Simulation summary

MgSbF5 (P2_1/c), -0.8% biaxial strain parallel to (010); DFT-PBE; a-axis length 5.597 Å; lattice parameter b 10.22 Å; c-axis lattice parameter 8.058 Å; ρ 4.003 g cm⁻³; mean nearest-neighbour distance 2.005 Å; shortest center-to-vertex distance in the Sb coordination polyhedron 2.028 Å
gallium aluminum oxide (GaAl3O6) (R-3), +1% biaxial strain parallel to (0001); PBE0@PBE; calculated energy gap 6.77 eV; vs experiment: GaAl3O6 (alloy, R-3c): band gap 7.88 eV (film, XPS energy-loss onset)